Simulation summary

Ca$_4$ZnCuO$_6$ (space group C2/m) by PBEsol+DMFT -> largest persistent d-electron local moment in the paramagnet 0.769 μ_B, largest instantaneous d-electron local moment 0.914 μ_B
K$_2$LuTlI$_6$ (space group R3) by r²SCAN+D3(BJ)-ATM -> electron effective mass m* 0.71 m0
CrAu$_5$ (space group P2/m) by DFT (r2SCAN) (remark: not the ground state) -> lowest q = 0 optical phonon frequency ν$_{opt}$ (minus sign if imaginary) 60.58 1/cm
HfIrGe (space group P$\bar{6}$m2) by MACE-MPA-0 (machine-learned potential) -> enthalpy of formation -0.78 eV/atom
Hf$_3$TiRh$_2$ (space group P4mm) by hybrid DFT (HSE06) -> electronic density of states near the Fermi level (within about 0.2 eV) 0.406 states/eV per atom, isotropic shear modulus μ (Hill approximation) 72.47 GPa, modulus of elasticity (Hill average) 188.9 GPa, elastic stiffness coefficient c$_{11}$ 264.4 GPa, elastic stiffness coefficient c$_{12}$ 104.0 GPa, elastic stiffness coefficient c$_{13}$ 123.6 GPa
trigonal AgC2N3 (space group P3121), +2% uniaxial strain along [1-100] by DFT (PBEsol) (remark: without LO-TO splitting) -> top zone-centre optical mode 2375 1/cm
Ru$_2$Pt (space group C2/c) by DFT (PBEsol) (remark: doubtful) -> Drude plasma energy ħω_p averaged over directions 4.906 eV, ρ × λ (directional average) 7.920 10⁻¹⁶ Ω m²
TiAg (space group Pmma), (010)-plane biaxial strain: +2.4%, cell clamped out of plane by PET-OMat-S (machine-learned potential) (remark: without LO-TO splitting) -> top zone-centre optical mode 169 1/cm
Hf$_2$C (space group Fd$\bar{3}$m) by DFT (PBEsol) -> ν$_H$ 0.266, v$_L$ (polycrystal) 4.623 km s⁻¹, transverse elastic wave velocity in the polycrystal 2.610 km s⁻¹, Θ$_D$ (elastic) 342.6 K
La2AgGa3 (space group Cm) by DFT (r2SCAN) -> EPC constant λ 0.308, conduction-electron mean free path at room temperature 7.574 nm
GeTiO$_3$ (space group R$\bar{3}$) by DFT (r2SCAN) -> V/N 14.5 A^3/atom
HfNBr (hafnium nitride bromide) (space group Pmmn) by DFT (LDA) -> calculated min. direct gap 1.985 eV
V$_3$PtN (space group Pm$\bar{3}$m) by vdW-DF3-opt2 -> V/N 11.9 A^3/atom
AgZnVS$_3$O (space group P1) by hybrid DFT (HSE06) -> calculated energy band gap 1.62 eV
Mg$_2$CdO$_3$ (space group P$\bar{3}$m1), +1.6% (10$\bar{1}$0) biaxial strain by DFT (LDA) -> calculated min. direct gap 2.103 eV
Hf$_4$CO (space group P2/m) by DFT (PBEsol) -> ρ$_{calc}$ 13.26 g/cm^3, mean distance to the closest neighbouring atom 2.252 Å, lattice parameter along the a axis 5.176 Å, lattice constant b 3.227 Å, c-axis length 5.565 Å, lattice angle β of the conventional cell 90.10 deg
ZnGa$_2$ZrN$_4$ (space group I$\bar{4}$) by DFT (r2SCAN) -> lowest q = 0 optical phonon frequency ν$_{opt}$ (minus sign if imaginary) 169.7 1/cm
rutile SnO2 (space group P42/mnm), +2.4% biaxial strain in the (110) plane by PBEsol+D3 -> V/N 12.5 A^3/atom [lab value: unstrained SnO2 (P42/mnm): volume 11.91 Å³/atom (diffraction)]
RbCd$_2$BO$_3$Cl$_2$ (space group R32) by SevenNet-l3i5 (machine-learned potential) -> isotropic shear modulus μ (Hill approximation) 8.45 GPa, modulus of elasticity (Hill average) 22.19 GPa, elastic stiffness coefficient c$_{11}$ 51.94 GPa, elastic stiffness coefficient c$_{12}$ 20.93 GPa, elastic stiffness coefficient c$_{13}$ 11.70 GPa, elastic stiffness coefficient c$_{33}$ 17.41 GPa
Ti$_2$Si (space group I4/mcm) by DFT (PBEsol) -> lowest q = 0 optical phonon frequency ν$_{opt}$ (minus sign if imaginary) 160.2 1/cm
CrIr$_2$ (space group Fmmm) by PBEsol+DMFT -> largest persistent d-electron local moment in the paramagnet 0.397 μ_B, largest instantaneous d-electron local moment 2.040 μ_B, quasiparticle mass enhancement 1/Z 1.229
Fe$_7$CoN$_2$ (space group I4/mmm) by DFT (PBEsol) -> Θ$_D$ (elastic) 538.2 K
SrPdCl$_6$ (space group R$\bar{3}$m) by DFT (r2SCAN) -> V/N 27.5 A^3/atom
V$_3$Mn (space group P4/mmm) by DFT (r2SCAN) -> lowest q = 0 optical phonon frequency ν$_{opt}$ (minus sign if imaginary) 190.6 1/cm
Sn$_3$Pt$_2$S$_8$Se$_2$ (space group P3m1), -1.5% strain along [11$\bar{2}$0], no Poisson relaxation by r²SCAN+D3(BJ) (remark: without LO-TO splitting) -> top zone-centre optical mode 370 1/cm
Ti2B (space group R-3m) by hybrid DFT (HSE06) -> enthalpy of formation -0.34 eV/atom
BI$_3$ (triiodoborane) (space group P6$_3$/m), external pressure of 2 GPa by rVV10 -> lowest q = 0 optical phonon frequency ν$_{opt}$ (minus sign if imaginary) 39.64 1/cm
GeS$_2$ (germanium disulphide) (space group Pnnm) by MACE-MPA-0 (machine-learned potential) -> V/N 22.4 A^3/atom [lab value: GeS2 (I-42d): volume 22.88 Å³/atom (diffraction)]
Tl2AgIrCl6 (space group P-3m1) by hybrid DFT (HSE06) -> calculated energy band gap 3.29 eV
Al5Sb3As2 (space group Cm) by DD-RSH-CAM -> calculated energy band gap 1.76 eV
Ta$_2$NbAsP$_2$ (space group Amm2) by MACE-MPA-0 (machine-learned potential) -> bulk modulus 201 GPa
W3Mo5 (space group Fmmm) by r²SCAN+SOC -> calculated energy band gap 0.00 eV